Within BEEF-vdW, V2AlC MAX phase in P63/mmc is found to have a density of states within about 0.2 eV of the Fermi level of 0.585 states/eV per atom. AlGaInAs₃ in P3m1 was studied in PBEsol, where its energy of formation equals -0.29 eV per atom. zinc-blende BeS in F-43m (-1.5% biaxial strain in the (111) plane) was studied in optPBE-vdW, where its energy relative to the unstrained cell equals 4.889 meV/atom and its mean in-plane stress, positive in tension equals -3.587 GPa. Rh₃WMg₂ in P4/mmm was studied in SOGGA, where its density of states within about 0.2 eV of the Fermi level equals 0.618 states/eV per atom. Within HSE06, CoTi₂P in Amm2 is found to have a density of states within about 0.2 eV of the Fermi level of 0.799 states/eV per atom and a mean Fermi velocity of 2.548 10⁵ m/s. Within Stillinger-Weber (force field), CdZn₂Se₃ in Cmc2₁ is found to have a volume of 24.3 Å³ per atom. Mo₂Ta in Fd3̄m was studied in PBEsol, where its volume equals 16.6 Å³ per atom. AlAuZr₄N₂ in P6̄m2 was studied in HSE06, where its computed band gap equals 0.00 eV. Sn₂Si₃C₃ in Pm (-0.5% biaxial strain in the (100) plane) was studied in HSE06, where its computed band gap equals 0.00 eV. TlCs₄I₄Cl in I4 was studied in PET-OMat-S (machine-learned potential), where its volume equals 55.2 Å³ per atom. GaAlCaTe₄ in Ama2 was studied in r2SCAN, where its hole mass (harmonic mean over directions) equals 0.475 m_e, its highest zone-centre vibration of the computed cell equals 333.5 cm⁻¹ and its energy of mixing from CaAl2Te4 and CaGa2Te4 in the Cccm structure equals 1.444 meV/atom. Within PBEsol, Pd₂NbZr₇ in Amm2 (remark: doubtful: the cell and its end members may not have kept one structure) is found to have an energy of mixing from Nb4Pd and Zr4Pd in the Fmmm structure of 13.73 meV/atom. Within r2SCAN, In3P2As in P3m1 (remark: without LO-TO splitting) is found to have a top optical phonon of 327 cm⁻¹. Within HSE06, Ga₄N₂PAs in I4̄ is found to have a computed smallest direct gap of 1.911 eV. Ca₃SeC₃ in P6̄m2 (-1% biaxial strain in the (0001) plane) was studied in PET-MAD-S 1.6+D3(BJ) (machine-learned potential), where its volume equals 18.4 Å³ per atom. AlGaPbTe₄ in P4/nbm was studied in MACE-MPA-0 (machine-learned potential), where its bulk modulus equals 26 GPa. SiBr₄ in I4̄2m (at 1 GPa) was studied in r²SCAN+rVV10, where its volume equals 30.1 Å³ per atom. In experiments on SiBr4 (P21/c) at ambient pressure, the volume is 33.91 Å³/atom (147 K, diffraction). hexagonal SnFe₃ (+5.4% shear strain between [11-20] and [0001]) was studied in PBEsol+SOC, where its net moment equals 1.75 μB per atom. In experiments on unstrained SnFe3 (P63/mmc), the saturation moment per atom is 1.7 μB (single crystal, 2 K, SQUID magnetometry). ordered Ga₀.₇₅Al₀.₂₅P₀.₂₅As₀.₇₅ in Pmm2 (-0.75% uniaxial strain along [010]) was studied in PBEsol, where its lowest optical phonon at the zone centre (negative if imaginary) equals 66.65 cm⁻¹. GaMg₂Zr in I4/mmm was studied in HSE06, where its density of states within about 0.2 eV of the Fermi level equals 0.675 states/eV per atom, its mean Fermi velocity equals 4.525 10⁵ m/s, its elastic constant C11 equals 94.83 GPa, its elastic constant C12 equals 97.37 GPa, its elastic constant C13 equals 32.48 GPa and its elastic constant C33 equals 104.7 GPa. PbSn3Se4 in Cmmm was studied in CAM-B3LYP, where its computed smallest direct gap equals 2.259 eV. TiLi₂N₂ in P3̄m1 was studied in rev-vdW-DF2, where its computed smallest direct gap equals 1.473 eV. Within PBEsol, BeHgMg2Se4 in R3m is found to have a bulk modulus of 52 GPa. Within r2SCAN, AuKF₆ in R3̄ is found to have an energy of formation of -1.70 eV per atom. ZrMgO₃ in Imma was studied in DD-RSH-CAM, where its computed smallest direct gap equals 6.004 eV. epsilon-In₂S₃ was studied in PET-OMat-S+D3(BJ) (machine-learned potential), where its energy of formation equals -0.67 eV per atom. When In2S3 (I41/amd) is measured, the formation enthalpy is -355.6 kJ/mol (298 K). Within HSE06, ordered Sc₂P₀.₅As₀.₅Bi in P2/m (at 0.5 GPa) is found to have a density of states within about 0.2 eV of the Fermi level of 0.151 states/eV per atom. Within HSE06, CuAu-I-type MnPt (-0.8% uniaxial strain along [001]) (remark: doubtful: the run may have ended in a false, metastable or unconverged electronic or spin state) is found to have a density of states within about 0.4 eV of the Fermi level of 0.238 states/eV per atom, a highest zone-centre vibration of the computed cell of 226.8 cm⁻¹ and a largest spin moment on one atom of 4.408 μB. Measurements on unstrained MnPt (P4/mmm) find an ordered moment of 4.3 μB (for Mn, neutron diffraction). Within HSE06, ordered CdSn₀.₅Ge₀.₅As₂ in I4̄2m is found to have a volume of 26.8 Å³ per atom. Within r²SCAN+D3(BJ), PtS₂Cl₆ in P1̄ (at 6 GPa) is found to have a computed band gap of 1.91 eV. Within SevenNet-l3i5 (machine-learned potential), ordered LaIn₀.₅Ga₁.₅Al₂ in Amm2 (-0.8% uniaxial strain along [001]) is found to have a volume of 21.6 Å³ per atom. Within r2SCAN, GaNiSrBa in R3m (at 2 GPa) (remark: without LO-TO splitting) is found to have a top optical phonon of 208 cm⁻¹.